{"compound": "Ti₃HfSe₈", "space_group": "Cmmm, No. 65", "system": "same cell size and shape as HfZr₃Se₈", "method": "GGA-PBEsol", "remark": "doubtful", "density of states N(E) averaged over approximately EF ± 0.4 eV [states/eV per atom]": 0.697, "degree of spin polarisation around EF [%]": 46.95}
{"compound": "CdLi₂SiSe₄", "space_group": "I-4, No. 82", "method": "PBE+D3(BJ)", "average volume per atom [Å³ per atom]": 24}
{"compound": "Zn₂AsBr", "space_group": "R3m, No. 160", "method": "LDA", "cell length a [Å]": 4.050, "unit-cell edge length c [Å]": 19.86, "ρ [g/cm3]": 5.044, "average nearest-neighbor distance ⟨dNN⟩ [Å]": 2.396, "minimum distance from Zn to its nearest neighbors [Å]": 2.311, "longest center-to-vertex distance in the Zn coordination polyhedron [Å]": 2.343}
{"compound": "Ti₃SrBa₂O₉", "space_group": "Amm2, No. 38", "system": "-0.8% isotropic strain within the (001) plane", "method": "GGA-PBEsol", "calculated energy gap [eV]": 2.0}
{"compound": "PbGe", "space_group": "P3m1", "method": "r2SCAN+rVV10", "average volume per atom [Å³ per atom]": 27}
{"compound": "chalcopyrite SnZnAs₂", "system": "pressure: 3 GPa", "method": "GGA-PBEsol", "average volume per atom [Å³ per atom]": 24, "measured": "SnZnAs2 (I-42d) at ambient pressure: volume 25.04 Å³/atom (diffraction)"}
{"compound": "AlGaAs₂", "space_group": "P3m1, No. 156", "method": "revTPSS", "calculated energy gap [eV]": 1.0}
{"compound": "thiospinel Co₂ZnS₄", "system": "+2% uniaxial strain parallel to [001]", "method": "PET-MAD-S 1.6+D3(BJ) (machine-learned potential)", "average volume per atom [Å³ per atom]": 16}
{"compound": "GaAs", "space_group": "P6₃/mmc, No. 194", "method": "SevenNet-0 (machine-learned potential)", "compression modulus [GPa]": 64, "measured": "GaAs (F-43m): bulk modulus 75.4 GPa (single crystal, 298 K, from single-crystal elastic constants)"}
{"compound": "Zr3VO8", "space_group": "Pm-3m", "system": "at 4 GPa", "method": "r²SCAN", "density of states N(E) averaged over approximately EF ± 0.4 eV [states/eV per atom]": 0.217, "degree of spin polarisation around EF [%]": 97.96, "largest local spin magnetic moment μ_spin [μ_B]": 0.977}
{"compound": "zincblende FeN", "method": "LDA", "density of states N(E) averaged over approximately EF ± 0.2 eV [states/eV per atom]": 0.632, "Fermi velocity averaged over the Fermi surface [10⁵ m/s]": 3.774}
{"compound": "Sb₄SeTe₅", "space_group": "Cm, No. 8", "method": "rVV10", "cell length a [Å]": 15.70, "b lattice parameter [Å]": 4.292, "unit-cell edge length c [Å]": 9.917, "ρ [g/cm3]": 6.005, "average nearest-neighbor distance ⟨dNN⟩ [Å]": 2.883, "conventional unit-cell parameter β [deg]": 94.63}
{"compound": "Sn₂ZnCdO₆", "space_group": "R3, No. 146", "system": "+2.25% uniaxial strain parallel to [0001]", "method": "HSE06@PBE", "remark": "doubtful: the step to a band edge, which was taken from another method's bands, may not hold here", "calculated energy gap [eV]": 3.0}
{"compound": "Zr₂CaBaO₆", "space_group": "Pmm2, No. 25", "method": "MACE-MPA-0 (machine-learned potential)", "shear modulus (VRH average) [GPa]": 58.06, "E_VRH [GPa]": 151.4, "Voigt-Reuss-Hill Poisson ratio ν_VRH": 0.304, "vL (polycrystal) [km/s]": 6.425, "shear sound speed (polycrystalline) [km/s]": 3.408, "Debye temperature derived from elastic moduli [K]": 458.3}
{"compound": "Zn₃Mg₃S₅Se", "space_group": "P3m1, No. 156", "method": "PET-OMat-S (machine-learned potential)", "average volume per atom [Å³ per atom]": 22}
{"compound": "LuBi2O4Cl", "space_group": "P4/mmm", "method": "GGA-PBE", "compression modulus [GPa]": 68}
{"compound": "Al₂Ga₂InSb₅", "space_group": "Cm, No. 8", "method": "PET-MAD-S 1.6+D3(BJ) (machine-learned potential)", "compression modulus [GPa]": 50}
{"compound": "ZnLaSb₂", "space_group": "P4/nmm, No. 129", "method": "MACE-MPA-0 (machine-learned potential)", "remark": "doubtful: it relaxed to a cell whose proportions differ from the given one's by over 8%", "average volume per atom [Å³ per atom]": 27}
{"compound": "PbSnBa₂O₆", "space_group": "Fm-3m, No. 225", "system": "+1% isotropic strain within the (001) plane", "method": "GGA-PBE", "total energy per atom referenced to zero strain [meV/atom]": 2.048, "average in-plane stress (tensile positive) [GPa]": 2.356}
{"compound": "Cs₂GeSe₃", "space_group": "C2/m, No. 12", "method": "r²SCAN", "ρ [g/cm3]": 4.104, "average nearest-neighbor distance ⟨dNN⟩ [Å]": 2.766, "cell length a [Å]": 14.42, "b lattice parameter [Å]": 7.491, "unit-cell edge length c [Å]": 10.47, "conventional unit-cell parameter β [deg]": 124.5, "measured": "Cs2GeSe3 (monoclinic): density 4.248 g/cm³ (calculated from X-ray cell)"}
{"compound": "Sc3Ga2N5", "space_group": "C2/m", "method": "MACE-MPA-0 (machine-learned potential)", "formation enthalpy [eV/atom]": -1.2}
{"compound": "SnZnO₂", "space_group": "P4mm, No. 99", "method": "HSE06@PBE", "calculated energy gap [eV]": 2.2}
{"compound": "NbTaC₂", "space_group": "P-6m2, No. 187", "method": "GGA-PBEsol", "cell length a [Å]": 3.025, "unit-cell edge length c [Å]": 5.714, "ρ [g/cm3]": 10.92, "average nearest-neighbor distance ⟨dNN⟩ [Å]": 2.254}
{"compound": "NiCo₄Si₁₀", "space_group": "I4/m, No. 87", "system": "-2.25% isotropic strain within the (001) plane", "method": "GGA-PBEsol", "average volume per atom [Å³ per atom]": 12}